HgCr(SeO4)2 (C2/m) by DFT-HSE06 -> calculated least direct gap 1.50 eV, calculated band gap with spin-orbit coupling 1.16 eV
Cs2NaScBi2 (No. 72) by r2SCAN+rVV10 -> calculated least direct gap 1.25 eV, calculated band gap with spin-orbit coupling 1.09 eV
HgWCl4 (P-1) by DFT-HSE06 -> calculated least direct gap 2.30 eV
PbV2Cl6 (No. 162) by DFT-HSE06 -> calculated least direct gap 3.44 eV, calculated band gap with spin-orbit coupling 2.71 eV
Cs2Pd(SO4)2 (No. 2) by DFT-HSE06 -> calculated least direct gap 3.82 eV, calculated band gap with spin-orbit coupling 3.78 eV
NaGaO2 (No. 166) by DFT-HSE06 -> calculated least direct gap 5.24 eV, calculated band gap with spin-orbit coupling 5.03 eV
C6H11N2O4P (P-1) by DFT-HSE06 -> calculated least direct gap 5.06 eV, calculated band gap with spin-orbit coupling 4.86 eV
CeSc3S6 (No. 11) by DFT-HSE06 -> calculated least direct gap 1.39 eV
AcBi2O4At (No. 123) by DFT-HSE06 -> calculated least direct gap 1.58 eV, calculated band gap with spin-orbit coupling 0.42 eV, calculated least direct gap with spin-orbit coupling 0.42 eV
Cs2RbYCl6 (No. 59) by DFT-HSE06 -> calculated least direct gap 6.35 eV, calculated band gap with spin-orbit coupling 6.34 eV
La2NiAlO6 (C2/m) by DFT-HSE06 -> calculated least direct gap 2.24 eV
In2O3 (No. 12) by DFT-HSE06 -> calculated least direct gap 2.59 eV, calculated band gap with spin-orbit coupling 2.52 eV; vs experimental value: In2O3 (Ia-3): band gap 2.7 eV; In2O3 (cubic bixbyite, Ia-3): band gap 2.9 eV
2H-YCuO2 (P63/mmc) by DFT-HSE06 -> calculated least direct gap 4.06 eV, calculated band gap with spin-orbit coupling 3.93 eV; vs experimental value: YCuO2 (phase not stated): optical gap 3.5 eV
orthorhombic Ga2Se3 (Imm2) by GW (G0W0 from r2SCAN) -> calculated least direct gap 2.06 eV, quasiparticle weight at valence top 0.77, quasiparticle weight at conduction bottom 0.80, calculated band gap with spin-orbit coupling 1.95 eV, calculated least direct gap with spin-orbit coupling 2.04 eV; vs experimental value: Ga2Se3 (α, sphalerite, F-43m): smallest direct gap 2.1 eV; Ga2Se3 (β, Cc): band gap 1.96 eV (300 K, indirect, electroabsorption)
W2TeSeS2 (No. 156) by DFT-HSE06 -> calculated least direct gap 0.50 eV, calculated band gap with spin-orbit coupling 0.17 eV, calculated least direct gap with spin-orbit coupling 0.23 eV
VW2Te2Se4 (No. 156) by DFT-HSE06 -> calculated least direct gap 0.76 eV
Cs3Ir2H9 (No. 194) by DFT-HSE06 -> calculated least direct gap 3.60 eV, calculated band gap with spin-orbit coupling 3.47 eV, calculated least direct gap with spin-orbit coupling 3.54 eV
C16H14CaO8 (No. 15) by DFT-HSE06 -> calculated least direct gap 4.17 eV, calculated band gap with spin-orbit coupling 4.10 eV
KPd(SO4)2 (C2/m) by DFT-HSE06 -> calculated least direct gap 2.17 eV
ErBi2O4I (No. 123) by GW (G0W0 from r2SCAN) (remark: 4f levels left out) -> calculated least direct gap 3.25 eV, quasiparticle weight at valence top 0.79, quasiparticle weight at conduction bottom 0.83
Na3PaS4 (P2/c) by DFT-HSE06 -> calculated least direct gap 3.02 eV, calculated band gap with spin-orbit coupling 2.87 eV, calculated least direct gap with spin-orbit coupling 2.90 eV
Na2CrTi2S6 (No. 12) by DFT-HSE06 -> calculated least direct gap 1.39 eV
FrLaNb2O7 (No. 123) by DFT-HSE06 -> calculated least direct gap 3.35 eV, calculated band gap with spin-orbit coupling 3.06 eV, calculated least direct gap with spin-orbit coupling 3.30 eV
BaCu3GaS4 (No. 154) by DFT-HSE06 -> calculated least direct gap 2.36 eV, calculated band gap with spin-orbit coupling 2.35 eV; vs experimental value: band gap 2.2 eV (UV-vis diffuse reflectance)